Benchmark for HgTe (F-43m)

### Lattice thermal conductivity at 300 K
| source | value | notes |
|---|---|---|
| Boltzmann equation in PET-MAD, on a structure that the potential relaxed and DFT didn't, by the Boltzmann equation in a learned potential | 1.35 W/(m K) | calculated |
| measured | 0.02 W/(cm K), or 2 W/(m K) | thermal conductivity |
| measured | 2.1 W/(m K) | thermal conductivity, zincblende, polycrystal, 293 K, lattice part |
| measured | 2.14 W/(m K) | thermal conductivity, 300 K, less the electrons' part, lattice conductivity quoted from Whitsett and Nelson |
| measured | 2.5 W/(m K) | thermal conductivity, 300 K |